α-BeH2 (Ibam)
functional: revTPSS
volume: 7.8 Å³ per atom
observed: volume = 8.09 Å³/atom (diffraction)